Q: What does QSGW with the vertex give for cubic AlP (single point on the r2SCAN geometry)?
A: The calculated bandgap energy is 2.7 eV.
As measured, it has a band gap of 2.42 eV (zincblende, 300 K, indirect).

Q: What does LAK give for B11 TiAg (P4/nmm, tetragonal)?
A: The lattice parameter a is 2.948 Å and the unit-cell parameter c is 8.464 Å.
As measured, it has a = 2.903 Å.

Q: What does r2SCANh give for cubic CsSnCl3 (Pm-3m)?
A: The calculated smallest direct band-gap energy Eg,dir is 1.35 eV.
When it is measured, the optical gap is 2.83 eV (at room temperature, by diffuse reflectance, on a powder).

Q: What does r2SCAN-L give for seligmannite (PbCuAsS3)?
A: The lattice parameter a is 7.632 Å, the lattice constant b is 8.150 Å and the unit-cell parameter c is 8.960 Å.
In experiments on PbCuAsS3 (Pmn21), a = 7.636, b = 8.081, c = 8.747 Å (diffraction, on the paper's own axes).

Q: What does LAK give for wurtzite AlN (P63mc)?
A: The volume is 10 Å³/atom.
Experiment gives AlN (P63mc) a volume of 10.43 Å³/atom (diffraction).

Task: estimate the PBEsol result for Cs2KMnF6 (Fm-3m).
Answer: calculated smallest direct band-gap energy Eg,dir 0.37 eV

Task: estimate the optB88-vdW result for ZrSi2 (Cmcm).
Answer: lattice parameter a 3.712 Å, lattice constant b 14.955 Å and unit-cell parameter c 3.681 Å
In the lab, it shows a = 3.697, b = 14.74, c = 3.666 Å (powder, Debye-Scherrer X-ray diffraction, on the paper's own axes).

Task: estimate the r2SCAN-L result for Tl4CdI6 (P4/mnc).
Answer: lattice parameter a 9.333 Å and unit-cell parameter c 9.848 Å
In the lab, it shows a = 9.222, c = 9.603 Å (Tl4HgBr6 type).

Q: What does HSE06+D3 give for trippkeite (CuAs2O4)?
A: The spin moment per Cu atom is 0.76 Bohr magnetons.

Q: What does r²SCAN give for scheelite SrWO4 (remark: of the electrons alone, at long wavelengths)?
A: The Δn is 0.00885.

Task: estimate the PBE result for half-Heusler ZrNiSn (F-43m).
Answer: volume 19 Å³/atom
Measurements on it find a volume of 18.91 Å³/atom (diffraction).

Q: What does PBE+D3 give for BaGa4Se7 (Pc)?
A: The ΔHf is -0.9 eV/atom.